## InCu2ScO4 (No. 164)
DFT (PBEsol) results
volume: 13.1 Å^3/atom

## delafossite AlAgO2 (No. 166)
DFT-LDA results
elastic stiffness c33: 550.2 GPa
elastic stiffness c44: 21.36 GPa
Poisson's ratio νH in the Hill approximation: 0.337

## GaCuBTe4 (No. 82), -3% uniaxial strain along [001]
PET-OMAD-S (machine-learned potential) results
volume: 24.8 Å^3/atom

## AgPtCu6 (P-6m2)
LAK results
remark: doubtful: it includes the strain energy of another functional's geometry
ΔHf: -0.04 eV atom⁻¹

## Mo3WC4 (No. 44), +4.5% shear strain between [001] and [010]
optB88-vdW results
density of electronic states g(E) within roughly 0.2 eV on either side of the Fermi level: 0.202 states/eV per atom

## wurtzite MgO (No. 186)
DFT (PBEsol) results
remark: without LO-TO splitting
highest-frequency Γ mode without LO–TO splitting: 526 cm⁻¹
expt.: MgO (rocksalt, Fm-3m): highest zone-centre phonon = 396.5 cm⁻¹ (single crystal, 295 K, infrared reflectance)

## WMoSi4 (P2), +1.5% uniaxial strain along [100]
DFT (PBEsol) results
lattice constant a: 4.643 Å
b-axis lattice constant: 6.562 Å
lattice constant c: 7.920 Å
mass per unit volume: 8.095 g/cc
average nearest-neighbour interatomic distance: 2.553 Å
minimum first-shell distance around Si: 2.546 Å

## Mn2Fe3Co3 (Pmm2)
DFT (PBEsol) results
remark: doubtful
volume: 10.0 Å^3/atom